crystal	space group	case	method	remark	result	observed
Ir₄BSi	C2/m, no. 12	-	r²SCAN	-	mean atomic volume 13.7 Å³ per atom	-
Zn₄HgSeTe₄	Cm, no. 8	P = 1.5 GPa	Stillinger-Weber (force field)	-	mean atomic volume 27.4 Å³ per atom	-
HgMg₃TeSe₃	Imm2, no. 44	-	r²SCAN	-	harmonic mean of the directional hole effective masses 0.353 m_0; total energy with respect to the R3m-ordered phase 3.365 meV/atom	-
Mg4CdHgS6	P1	-	GGA-PBEsol	-	enthalpy of formation -1.07 eV/atom	-
PtTi	R-3m, no. 166	-	DFT-LDA	-	mean atomic volume 15.0 Å³ per atom	PtTi (Pm-3m): volume 16.26 Å³/atom (diffraction)
Hg₂Mg₂STe₃	P3m1, no. 156	-	MACE-MPA-0+D3(BJ) (machine-learned potential)	-	K_0 41 GPa	-
W₃ReS₇Te	P3m1, no. 156	-	r²SCAN+D3(BJ)	-	mean atomic volume 18.8 Å³ per atom	-
AlGa₄CuTe₈	P-42m, no. 111	+1.5% [001] uniaxial strain	GGA-PBEsol	doubtful: the gap is so narrow that the bands may be crossed or inverted	calculated direct gap E_g,dir 0.143 eV	-
Cr₃B₄	Immm, no. 71	-	r²SCAN	-	a 2.901 Å; cell length b 2.927 Å; lattice parameter c 12.98 Å; calculated density 6.003 g/cc; average nearest-neighbour interatomic distance 1.919 Å; shortest bond length from B to its first coordination sphere 1.724 Å	a = 2.949, b = 2.992 Å (powder, X-ray diffraction, on the paper's own axes), density 5.76 g/cm³ (orthorhombic)
WNb₂S₂Se₄	P3m1, no. 156	-	r²SCAN+D3(BJ)	-	mean atomic volume 21.2 Å³ per atom	-
TiMo₂Se₆	P-31m, no. 162	-	r²SCAN+rVV10	-	calculated density 6.289 g/cc; average nearest-neighbour interatomic distance 2.533 Å; a 5.862 Å; lattice parameter c 6.332 Å; average nearest-neighbor distance at the 6-coordinate Mo site 2.552 Å	-
Nb₂Hf₃Se₉Te	P3m1, no. 156	fixed Hf₃V₂Se₉Te cell	r²SCAN	-	calculated band gap 0.00 eV	-
Zr3Se2Te4	P-3m1	-	r²SCAN+rVV10	-	N(E) within ~0.2 eV of E_F 0.243 states/eV per atom	-
In₃Pt₇	C2/m, no. 12	P = 5 GPa	r²SCAN	-	longest Pt–X distance (X = first-shell neighbor) 2.920 Å; dilatation ΔV/V -2.290 %	-
Hf₂LiN₃	P-3m1, no. 164	-	BEEF-vdW	-	harmonic mean of the directional hole effective masses 0.785 m_0; modulus of rigidity (Hill average) 85.35 GPa; E_VRH 213.7 GPa; C11 413.8 GPa; C12 106.7 GPa	-
AlAg₂SrSe₄	I222, no. 23	-	GGA-PBEsol	-	mean atomic volume 23.8 Å³ per atom	-